Calculated properties

With r2SCANh, we obtain for Sr2CeIrO6 (No. 14) a V/N of 14.0 Å^3/atom. Experiment gives it a volume of 14.07 Å³/atom (diffraction). With r2SCAN+rVV10, we obtain for RuCd3Zn4Sn8Sb16 (No. 82) a V/N of 32.2 Å^3/atom.